Calculations on CsGeB3O7 (Pna21) with BLYP yield an enthalpy of formation of -2.31 eV per atom.
With B3LYP, we obtain for CsGdCdSe3 (Cmcm) an enthalpy of formation of -1.59 eV per atom.
Calculations on orthorhombic SiP (Cmc21) with optB86b-vdW yield an enthalpy of formation of -0.15 eV per atom. Experimentally, it has a formation enthalpy of -62 kJ/mol (298 K, relative to white phosphorus).
With HSE06 hybrid DFT, we obtain for antifluorite sodium selenide (Fm-3m) an enthalpy of formation of -1.18 eV per atom. Experimentally, it has a formation enthalpy of -343 kJ/mol (cubic, 298 K).
Calculations on Laves phase Bi2Rb with RPBE yield an enthalpy of formation of -0.26 eV per atom.
Calculations on KEuGeS4 (P21) with vdW-DF2 yield an enthalpy of formation of -1.24 eV per atom.
Calculations on FeO4Sb2 (P4_2/mbc) with PBE+D3 (remark: D3 may have made this false) yield an enthalpy of formation of -1.21 eV per atom.
Calculations on green phase Gd211 with RPBE yield an enthalpy of formation of -2.46 eV per atom.
With r²SCAN+D4, we obtain for rhombohedral titanium(III) fluoride an enthalpy of formation of -3.67 eV per atom. In the lab, it shows a formation enthalpy of -3.72 eV/atom (298 K).
With SCAN, we obtain for MoSi2-type CuHf2 (I4/mmm) an enthalpy of formation of -0.18 eV per atom.
With vdW-DF3-opt2, we obtain for type-II clathrate Na3Si17 an enthalpy of formation of 0.01 eV per atom.
Calculations on AlCl3 (C2/m) with revPBE (remark: it relaxed far from the starting structure) yield an enthalpy of formation of -1.46 eV per atom. In experiments on it, the formation enthalpy is -704.2 kJ/mol (298.15 K).
Calculations on rock-salt lanthanum antimonide with vdW-DF2 yield an enthalpy of formation of -1.31 eV per atom. Experiment gives it a formation enthalpy of -261.1 kJ/mol (300 K, direct-reaction isoperibol calorimetry).
With HSE06, corrected for spin-orbit coupling, we obtain for rubidium tetrachloroaurate (C2/c) an enthalpy of formation of -1.03 eV per atom. In experiments on RbAuCl4 (C2/c), the formation enthalpy is -614 kJ/mol (isoperibol solution calorimetry).
Calculations on L12 LuPt3 with r²SCAN, corrected for spin-orbit coupling yield an enthalpy of formation of -1.08 eV per atom.
Calculations on kagome-staircase nickel orthovanadate with MS2 yield an enthalpy of formation of -1.86 eV per atom.
Calculations on B11 AuTi (P4/nmm) with PBE+D3 yield an enthalpy of formation of -0.45 eV per atom.
Calculations on perovskite BaZrS3 (Pnma) with HSE06 hybrid DFT yield an enthalpy of formation of -2.04 eV per atom.
With LAK, we obtain for palladium thiophosphate (P-3m1) an enthalpy of formation of -0.42 eV per atom.
Calculations on α-AlLiO6Si2 with rVV10 yield an enthalpy of formation of -2.92 eV per atom. When it is measured, the formation enthalpy is -3045 kJ/mol (spodumene, 298 K).
Calculations on wittichenite (BiCu3S3) with r²SCAN, corrected for spin-orbit coupling yield an enthalpy of formation of -0.26 eV per atom. Experimentally, it has a formation enthalpy of -209.9 kJ/mol (powder, 298 K, EMF with solid electrolyte).
Calculations on bismuth copper oxyselenide (P4/nmm) with DFT (PBE) yield an enthalpy of formation of -0.64 eV per atom.
Calculations on L12 FePt3 with PBE+D3 yield an enthalpy of formation of -0.20 eV per atom. In experiments on it, the formation enthalpy is -82.6 kJ/mol (give or take 0.024).
Calculations on Cu2O2Pb (C2/c) with PBE+D3 yield an enthalpy of formation of -0.64 eV per atom.